| Compound | Symmetry | System | Method | Remark | Result | observed |
|---|---|---|---|---|---|---|
| Pb2GeSe3 | P-3m1 | +3.6% shear strain between [0001] and [1-100] | PET-OMAD-S (machine-learned potential) | - | E_strain 4.568 meV/atom; stress in shear 1.538 GPa | - |
| lithium zirconium nitride | P3̄m1 | - | GGA-PBEsol | - | static dielectric constant κ 34 | - |
| beta-germanium tetrabromide | - | (001) in-plane biaxial strain of +4.5% | r2SCAN+D3(BJ) | - | largest Ge–ligand distance in the first coordination shell 2.285 angstrom; lattice strain Δd/d_0 of the (001) planes -2.314 % | - |
| titanium molybdenum nitride (TiMoN₂) | P6̄m2 | (101̄0) in-plane biaxial strain of -2% | PET-OMat-S (machine-learned potential) | - | E_strain 16.91 meV/atom; half-trace of the in-plane stress tensor (compression negative) -14.33 GPa | - |
| β′-AuZn | - | - | GGA-PBE | - | DOS within ~0.2 eV of E_F 0.238 states/eV per atom; mean carrier speed at the Fermi energy 14.58 10⁵ m/s; orientationally averaged unscreened plasma frequency 9.494 eV; direction-averaged resistivity scaling figure of merit (ρ_0λ) 8.180 10⁻¹⁶ Ω m² | - |
| Co5Pd | Amm2 | +3% biaxial strain in the (001) plane, other dimensions held | AM05 | - | DOS within ~0.4 eV of E_F 1.042 states/eV per atom; spin polarization near E_F -66.43 %; largest local magnetic moment (spin contribution) 1.758 μ_B | - |
| AlB5N3P3 | Cm | -0.8% biaxial strain in the (001) plane | PBE+D3(BJ) | - | atomic volume 12 Å³ per atom | - |
| intermetallic CaZrCo₁₀ | P6/mmm | - | r²SCAN | - | DOS within ~0.4 eV of E_F 1.015 states/eV per atom; spin polarization near E_F -67.69 %; largest local magnetic moment (spin contribution) 1.842 μ_B | - |
| ZrTi3O8 | C222 | -2.4% biaxial strain in the (100) plane | rigid-ion Morse (force field) | - | atomic volume 12 Å³ per atom | - |
| bismuth telluride (Bi₈Te₉) | R3̄m | - | PBE+D3(BJ) | - | atomic volume 34 Å³ per atom | volume 34.02 Å³/atom (diffraction) |
| In7P5As2 | R3m | -2.4% uniaxial strain along [0001] | GGA-PBEsol | doubtful: the gap is so narrow that the bands may be inverted | orientationally averaged effective hole mass (harmonic average) 0.072 m_e | - |
| wurtzite AlP | P63mc | - | GFN1-xTB (tight binding) | - | min. optical phonon freq. at Γ (imag. as negative) 94.19 cm^-1 | - |
| hafnium zirconium chromium fluoride (HfZr₂CrF₁₂) | R3̄m | (0001) in-plane biaxial strain of +3.6% | GGA-PBEsol | - | lattice strain Δd/d_0 of the (0001) planes -6.307 % | - |
| Nb₇Co₆ mu phase | - | - | RPBE | - | atomic volume 15 Å³ per atom | - |
| intermetallic MoFeCdAl₉ | P6̄m2 | - | GGA-PBE | - | DOS within ~0.4 eV of E_F 0.473 states/eV per atom | - |
| CdHgSeTe | Pmm2 | under biaxial strain of -3% in the (001) plane, other dimensions fixed | GGA-PBE | - | average distance from each atom to its closest neighbor 2.693 angstrom; minimum distance from Te to its nearest neighbors 2.782 angstrom; largest Te–ligand distance in the first coordination shell 2.794 angstrom | - |
| iron nickel boride (FeNiB₂) | Amm2 | - | GGA-PBE | - | atomic volume 8 Å³ per atom | - |
| ordered AlP₀.₇₅As₀.₂₅ | Amm2 | - | GFN1-xTB (tight binding) | - | atomic volume 21 Å³ per atom | - |
| BaSrTi2O6 | Fm-3m | -1.5% biaxial strain in the (111) plane | GGA-PBEsol | - | atomic volume 12 Å³ per atom | - |
| Sn₃SiGe₂O₁₂ | P2 | - | rigid-ion Morse (force field) | doubtful: it relaxed to a cell whose proportions differ from the given one's by over 8% | atomic volume 18 Å³ per atom | - |
| SiGe2N4 | I-42d | -1.5% biaxial strain in the (001) plane, other dimensions held | WC | - | E_strain 6.423 meV/atom; half-trace of the in-plane stress tensor (compression negative) -6.476 GPa | - |
| sodium bromide | Fm3̄m | constrained to the NaCl lattice | GGA-PBE | - | theoretical E_g 4.8 eV | unstrained NaBr (NaCl structure, Fm-3m): band gap 7.5 eV (approximate value) |
| zinc metasilicate | Cm | under uniaxial strain of -2% in the [001] direction | GGA-PBEsol | - | conduction-band effective mass 0.31 m_e | - |
| GeSi₆C | Pm | (010) in-plane biaxial strain of +3% | GGA-PBEsol | - | unit cell dimension a 6.570 angstrom; lattice parameter b 3.586 angstrom; length of lattice vector c 6.593 angstrom; density 2.867 g/cc; average distance from each atom to its closest neighbor 2.178 angstrom; minimum distance from C to its nearest neighbors 2.027 angstrom | - |
| lanthanum manganese oxide (La₂Mn₂O₇) | Fd3̄m | - | LDA+U | - | net magnetic moment μ 0.5 Bohr magnetons per atom | - |
| 3R-MoSSe | R3m | - | HSE06@PBE | - | theoretical E_g 1.1 eV | MoSSe (Janus 1H monolayer, P3m1): optical gap 1.75 eV (monolayer, 77 K, photoluminescence) |
| yttrium scandium indium nitride (YSc₂In₂N₅) | R3m | - | GGA-PBE | - | orientationally averaged effective hole mass (harmonic average) 0.425 m_e | - |
| indium aluminum phosphide (InAl₅P₆) | Cm | - | GGA-PBEsol | - | theoretical E_g 1.3 eV | - |
| tin platinum sulfide (Sn₃PtS₈) | R3̄m | (0001) in-plane biaxial strain of +1.6% | GGA-PBEsol | - | E_strain 3.005 meV/atom; half-trace of the in-plane stress tensor (compression negative) 1.368 GPa | - |
| TiS | P-6m2 | -2% uniaxial strain along [0001] | GFN1-xTB (tight binding) | - | DOS within ~0.2 eV of E_F 2.117 states/eV per atom; mean carrier speed at the Fermi energy 0.598 10⁵ m/s; E_strain 3.328 meV/atom; uniaxial stress (tension positive) -2.624 GPa | - |
| intermetallic NiCuZn₂ | Pmmm | - | PET-OMat-S (machine-learned potential) | - | bulk modulus K 129 GPa | - |
| yttrium iron sulfide (YFeS₃) | Pm3̄m | constrained to the LaFeS₃ lattice | GGA-PBEsol | - | average distance from each atom to its closest neighbor 2.439 angstrom; average nearest-neighbor distance at the 12-coordinate Y site 3.186 angstrom | - |